Calculated properties

Calculations on MoCr5AlGa (#25) (+2.4% biaxial strain in the (001) plane, other dimensions held) with GGA-PBEsol yield an average DOS within approximately ±0.2 eV of the Fermi level of 0.702 states/eV per atom, a ΔE vs. the undeformed cell of 22.62 meV atom⁻¹ and an average of the two in-plane principal stresses (tension taken as positive) of 11.78 GPa. With r²SCAN, we obtain for IrNi6Cu (#123) an average DOS within approximately ±0.2 eV of the Fermi level of 0.881 states/eV per atom, a spin polarisation near the Fermi level of -56.24 % and a maximum local spin moment of 0.858 Bohr magnetons. Calculations on Rh5AgP (P4/mmm) (on the lattice of Pd5AgP) with r²SCAN yield an average DOS within approximately ±0.2 eV of the Fermi level of 1.053 states/eV per atom. Calculations on LaAu4Cd3 (#123) with r²SCAN yield an average DOS within approximately ±0.2 eV of the Fermi level of 0.389 states/eV per atom. Calculations on VAu (#123) (-1.5% uniaxial strain along [001]) with GGA-PBEsol yield an average DOS within approximately ±0.2 eV of the Fermi level of 1.301 states/eV per atom, an average vF of 3.372 10⁵ m/s, a ΔE vs. the undeformed cell of 1.431 meV atom⁻¹ and a uniaxial stress (+ tensile, − compressive) of -1.720 GPa. Calculations on Sc2CrCo3 (R-3m) with r²SCAN yield an average DOS within approximately ±0.2 eV of the Fermi level of 0.713 states/eV per atom, a Hill-averaged shear modulus GH of 71.11 GPa, an E_Hill of 187.5 GPa, a c11 of 295.0 GPa, a c12 of 92.80 GPa and a c13 of 114.9 GPa. With DFT-LDA, we obtain for HfTa2Fe3 (#123) (on the lattice of NbTa2Fe3) an average DOS within approximately ±0.2 eV of the Fermi level of 0.828 states/eV per atom, a spin polarisation near the Fermi level of 63.54 % and a maximum local spin moment of 0.841 Bohr magnetons. With GGA-PBEsol, we obtain for MnFePdNi (#10) (remark: not the ground state) an average DOS within approximately ±0.2 eV of the Fermi level of 0.845 states/eV per atom, an average vF of 3.217 10⁵ m/s, a spin polarisation near the Fermi level of -45.85 %, a Hill-averaged shear modulus GH of 78.35 GPa, an E_Hill of 204.3 GPa and a maximum local spin moment of 3.378 Bohr magnetons. With WC, we obtain for Heusler MnCo2Si (#225) (+1.6% biaxial strain in the (001) plane, other dimensions held) an average DOS within approximately ±0.2 eV of the Fermi level of 0.316 states/eV per atom, an average vF of 4.960 10⁵ m/s, a spin polarisation near the Fermi level of 99.43 % and a maximum local spin moment of 2.891 Bohr magnetons. As measured, unstrained MnCo2Si (Heusler, Fm-3m) has an ordered moment of 3.57 μB (for Mn). Calculations on RhPtAgAl (#216) (at 15 GPa) with DFT-LDA yield an average DOS within approximately ±0.2 eV of the Fermi level of 0.562 states/eV per atom and an average vF of 4.504 10⁵ m/s. Calculations on W2Co2Ni3 (#65) with HSE yield an average DOS within approximately ±0.2 eV of the Fermi level of 0.357 states/eV per atom, a spin polarisation near the Fermi level of 7.80 % and a maximum local spin moment of 2.189 Bohr magnetons. With GGA-PBEsol, we obtain for Ni7Sn (#187) an average DOS within approximately ±0.2 eV of the Fermi level of 1.577 states/eV per atom, a spin polarisation near the Fermi level of -59.74 %, a maximum local spin moment of 0.550 Bohr magnetons, a MAE per atom (> 0 for easy axis) of 0.004 meV atom⁻¹, a magneto-crystalline anisotropy energy (MAE) per volume (positive values favour an easy axis) of 0.055 MJ/m³ and a local orbital moment on the most magnetic species of 0.030 Bohr magnetons. With LDA (VWN), we obtain for Mo2GaC MAX phase (P63/mmc) (-2.4% uniaxial strain along [0001]) an average DOS within approximately ±0.2 eV of the Fermi level of 0.571 states/eV per atom. Calculations on Li7Cu (Cmmm) (+3% shear strain between [010] and [100]) with r²SCAN yield an average DOS within approximately ±0.2 eV of the Fermi level of 0.348 states/eV per atom, a ΔE vs. the undeformed cell of 0.383 meV atom⁻¹ and a shearing stress (τ) of 0.282 GPa. Calculations on Hf8Cr (I4/mmm) with DFT-LDA yield an average DOS within approximately ±0.2 eV of the Fermi level of 1.489 states/eV per atom. With GGA-PBEsol, we obtain for YHfCoGe2 (#119) an average DOS within approximately ±0.2 eV of the Fermi level of 0.696 states/eV per atom, a spin polarisation near the Fermi level of 15.55 % and a maximum local spin moment of 0.238 Bohr magnetons. With HISS, we obtain for Mn3Sn (#194) (+1.2% shear strain between [0001] and [1-100]) an average DOS within approximately ±0.2 eV of the Fermi level of 0.391 states/eV per atom, a spin polarisation near the Fermi level of -36.96 % and a maximum local spin moment of 3.780 Bohr magnetons. Measurements on unstrained Mn3Sn (P63/mmc) find an ordered moment of 3 μB (for Mn, by neutron diffraction). Calculations on Ni6ZnGe (#187) (on the lattice of Ni6ZnSn) with r²SCAN yield an average DOS within approximately ±0.2 eV of the Fermi level of 0.923 states/eV per atom, a spin polarisation near the Fermi level of -57.34 % and a maximum local spin moment of 0.359 Bohr magnetons. With WC, we obtain for Ag5Au2 (#12) (+2% biaxial strain in the (100) plane) an average DOS within approximately ±0.2 eV of the Fermi level of 0.267 states/eV per atom. Calculations on CaAgAs2 (#129) with vdW-DF-cx yield an average DOS within approximately ±0.2 eV of the Fermi level of 0.587 states/eV per atom. With r²SCAN, we obtain for Mg2Sc6N (#225) an average DOS within approximately ±0.2 eV of the Fermi level of 0.802 states/eV per atom, a Hill-averaged shear modulus GH of 46.96 GPa, an E_Hill of 113.6 GPa, a c11 of 103.9 GPa, a c12 of 45.63 GPa and a c44 of 64.68 GPa. Calculations on NiCuCl6 (#148) with r²SCAN yield an average DOS within approximately ±0.2 eV of the Fermi level of 0.951 states/eV per atom. Calculations on 1T-tantalum(IV) selenide (#164) with r2SCAN+D3(BJ) yield an average DOS within approximately ±0.2 eV of the Fermi level of 0.517 states/eV per atom and an average vF of 5.226 10⁵ m/s. With DFT-LDA, we obtain for IrPd2Ge4 (#2) (+2% uniaxial strain along [001], other dimensions held) an average DOS within approximately ±0.2 eV of the Fermi level of 0.340 states/eV per atom.